| Formula | Symmetry | System | Theory | Remark | Result | lab value |
|---|---|---|---|---|---|---|
| zinc-blende GaSb | - | strained +4.5% in shear between [110] and [001] | r2SCAN0 | - | theoretical smallest direct gap 1.597 eV; total energy per atom referenced to zero strain 8.653 meV/atom; shearing stress (τ) 2.254 GPa | unstrained GaSb (zincblende, F-43m): band gap 0.75 eV (300 K, direct) |
| HfPt3S3Se5 | Pm | - | vdW-DF3-opt1 | doubtful: the gap is so narrow that the bands may be crossed or inverted | theoretical smallest direct gap 0.382 eV | - |
| K2NiF4-type Ba2SnO4 | - | uniaxially strained by +0.5% along [001] | DD-RSH-CAM | - | theoretical smallest direct gap 5.918 eV | - |
| Sc7InO12 | Pm | - | r2SCAN0 | - | theoretical smallest direct gap 5.396 eV | - |
| HfPbGe2O8 | Pmmm | lattice parameters set to HfSnGe2O8 values | DD-RSH-CAM | - | theoretical smallest direct gap 3.819 eV | - |
| GeSbSe3 | R-3 | +1% uniaxial strain along [1-100] | HSE06+D3(BJ) | - | theoretical smallest direct gap 0.347 eV; total energy per atom referenced to zero strain 0.497 meV/atom; tension-positive uniaxial stress 0.626 GPa | - |
| ZrS2 | R-3m | biaxial ε∥ = -0.5%, (0001) plane | HSE06+D3(BJ) | - | theoretical smallest direct gap 2.211 eV; total energy per atom referenced to zero strain 0.601 meV/atom; mean in-plane stress (negative in compression) -0.903 GPa | - |
| ordered MoSe1.25Te0.75 | P3m1 | - | rVV10 | - | theoretical smallest direct gap 0.434 eV | - |
| BaO2 | Immm | - | MGGAC | - | theoretical smallest direct gap 2.856 eV | - |
| CdIn2O4 | P-42m | - | TASK | - | theoretical smallest direct gap 2.167 eV | - |
| MgCd2PbSSe3 | Pm | lattice parameters set to MgCd2HgSSe3 values | HSE06 | doubtful | theoretical smallest direct gap 2.440 eV | - |
| CuGa3Sb2Te2 | P-4m2 | - | HSE06 | - | theoretical smallest direct gap 0.692 eV | - |
| 2H-MoTe2 | - | - | optB88-vdW | - | theoretical smallest direct gap 0.890 eV | smallest direct gap 1.03 eV (room-temperature photoluminescence) |
| Ca2SrSn2O7 | I4/mmm | - | r2SCAN+D3(BJ) | - | theoretical smallest direct gap 3.545 eV | - |
| Ca2OS | R-3m | - | DD-RSH-CAM | - | theoretical smallest direct gap 4.763 eV | - |
| AuGaO2 | P63/mmc | - | HSE12s | - | theoretical smallest direct gap 2.796 eV | - |